First-principles data

Compound  Space group  System  Functional  Remark  Result  measured
NaRhF6  R-3, rhombohedral  -2.4% biaxial strain in the (0001) plane  DFT-LDA  -  net magnetic moment 0.3 μB/atom  -
Au2HgCl2Br2  C2, monoclinic  on the lattice of Ag2HgCl2Br2  HSE06 hybrid DFT  -  theoretical band gap 2.6 eV  -
CsNaHgSe2  I-4m2, tetragonal  on the lattice of CsNaHgTe2  mBJ  -  theoretical band gap 1.4 eV  -
In4SiGe3O14  P1  -  DFT (PBEsol)  -  formation energy -1.8 eV/atom  -
FeRuGa6  Pmn21, orthorhombic  -  r2SCAN meta-GGA  -  hole mass (harmonic mean over directions) 0.887 m_e; highest zone-centre vibration of the computed cell 336.1 cm⁻¹; energy of mixing from FeGa3 and RuGa3 in the P42/mnm structure 5.405 meV/atom  -
CrPdFe3Ni  R3m  -  AM05  doubtful: it includes the strain energy of another functional's geometry  formation energy 0.3 eV/atom  -
YMn2SiP  I4mm, tetragonal  -  DFT (PBEsol)  -  bulk modulus 158 GPa  -
Ta2VRh  P4/mmm, tetragonal  -  HSE12  -  theoretical band gap 0.0 eV  -
SiSn  P-6m2, hexagonal  -  GFN1-xTB (tight binding)  -  lowest optical phonon at the zone centre (negative if imaginary) 41.30 cm⁻¹  -
tetragonal WO3  P4/ncc, tetragonal  -3% uniaxial strain along [110]  DFT (PBEsol)  -  volume 13 Å³/atom  unstrained WO3 (P4/ncc): volume = 13.74 Å³/atom (diffraction)
Ba2ZnO3  Pnma  -  MACE-MPA-0+D3(BJ) (machine-learned potential)  -  volume 17 Å³/atom  Ba2ZnO3 (C2/c): volume = 17.36 Å³/atom (diffraction)
zinc blende HgS  -  +2% biaxial strain in the (001) plane  optPBE-vdW  -  theoretical band gap 0.0 eV  HgS (F-43m): optical gap = 0.54 eV (film, absorption edge from transmission and reflection)
Mg3ZnO4  P4/mmm, tetragonal  -  DFT-LDA  doubtful: it includes the strain energy of another functional's geometry  formation energy -2.7 eV/atom  -
ScTi5  P-62m, hexagonal  -  DFT (PBEsol)  -  formation energy 0.0 eV/atom  -
Hf2NbGe  P4/mmm  -  HSE06 hybrid DFT  -  volume 19 Å³/atom  -
CaAl2O4  P21/m, monoclinic  -1.2% uniaxial strain along [100]  HSE06 hybrid DFT  -  theoretical smallest direct gap 6.891 eV  -
CdZn3STe3  R3m, rhombohedral  -  PET-MAD-S 1.6 (machine-learned potential)  -  bulk modulus 49 GPa  -
In2Ga3P4Sb  R3m, rhombohedral  -0.8% biaxial strain in the (0001) plane  DFT (PBEsol)  -  volume 24 Å³/atom  -
Ag2Te  P212121, orthorhombic  -  PET-OMAD-S (machine-learned potential)  -  highest zone-centre vibration of the computed cell 167.7 cm⁻¹  -
Bi2OS2  P4/nmm, tetragonal  +2% biaxial strain in the (001) plane  DSH+SOC  -  theoretical smallest direct gap 0.672 eV  unstrained Bi2OS2 (tetragonal layered, CeOBiS2 type, P4/nmm): band gap = 0.99 eV (powder, diffuse reflectance)
NaAg2AlF6  Fm-3m, cubic  -  PET-MAD-S 1.6 (machine-learned potential)  -  formation energy -2.6 eV/atom  -
MoPtNi2  Pmm2, orthorhombic  -  DFT (PBEsol)  -  bulk modulus 265 GPa  -
PdAu4Sn  P-1, triclinic  -  SevenNet-l3i5 (machine-learned potential)  -  highest zone-centre vibration of the computed cell 127.0 cm⁻¹  -
Hf2Sn  Cmmm  -  HSE06 hybrid DFT  -  formation energy -0.3 eV/atom  -